According to r²SCAN, SrAg2Al (R-3m) has a D_calc of 5.556 g/cm^3, a ⟨dNN⟩ of 2.825 Å, a lattice parameter along the a axis of 4.583 Å, a cell length c of 16.28 Å and a mean Ag-site bond distance (CN = 6) of 2.763 Å.
At the PET-OMat-S (machine-learned potential) level, SiGe3N4 (Pm) shows a B0 of 121 GPa.
According to r²SCAN, PNO (I212121) (-2% biaxial strain in the (010) plane) has a longest N–X distance (X = first-shell neighbor) of 1.559 Å and a strain along the (010) plane normal of 0.122 %.
At the HSE level, Hf4CO (P2/m) (remark: without LO-TO splitting) shows a maximum zone-center phonon frequency (no LO-TO splitting) of 594 cm⁻¹.
According to r²SCAN, MgSc3Co2 (P4/mmm) has a net magnetic moment μ of 0.18 μB/atom.
According to GGA-PBEsol, RuCoNi2Si8 (P4/mmm) has a calculated energy gap of 0.00 eV.
At the HSE level, chalcopyrite ZnGeAs2 (I-42d) (remark: without LO-TO splitting) shows a maximum zone-center phonon frequency (no LO-TO splitting) of 279 cm⁻¹. Experimentally, ZnGeAs2 (I-42d) has a highest zone-centre phonon of 276 cm⁻¹ (room-temperature micro-Raman).
At the r²SCAN level, 4H-SiC (P63mc) (-3.6% biaxial strain in the (0001) plane) shows an atomic volume of 9.7 Å³/atom. Measurements on unstrained SiC (R3m) find a volume of 10.34 Å³/atom (diffraction).
According to rMS-RPBEl, ordered Sc3Sn0.5Si0.5O (Fm-3m) has an atomic volume of 17.2 Å³/atom.
At the r²SCAN level, GdGa3O6 (R3) (+2.4% uniaxial strain along [0001], other dimensions held) shows a largest atomic spin magnetic moment of 6.902 μ_B, a strain-induced change in total energy of 4.848 meV/atom and an axial stress under uniaxial loading (tensile positive) of 5.904 GPa.
According to HISS+SOC, Ba5Mg (P-62m) has an average DOS within approximately ±0.2 eV of the Fermi level of 0.985 states/eV per atom.
According to HSE12, Cd2La2CuAgP4 (Cm) (constrained to the Mg2La2CuAgP4 lattice) has a calculated energy gap of 1.10 eV.
According to GGA-PBEsol, BaGa2S2Se2 (Cccm) has a formation energy from the elements of -1.16 eV/atom.
At the r²SCAN level, Hf2Mn3Fe (R-3m) (+2% axial strain in the [0001] direction) (remark: doubtful) shows a lowest q = 0 optical phonon frequency ν_opt (minus sign if imaginary) of 149.8 cm⁻¹.
According to r²SCAN, Li5PS (P4/mmm) (+1.6% uniaxial strain along [001], other dimensions held) has a strain-induced change in total energy of 0.825 meV/atom and an axial stress under uniaxial loading (tensile positive) of 1.160 GPa.
According to PET-OMat-S (machine-learned potential), InBiSbTe (P-1) has an atomic volume of 33.4 Å³/atom.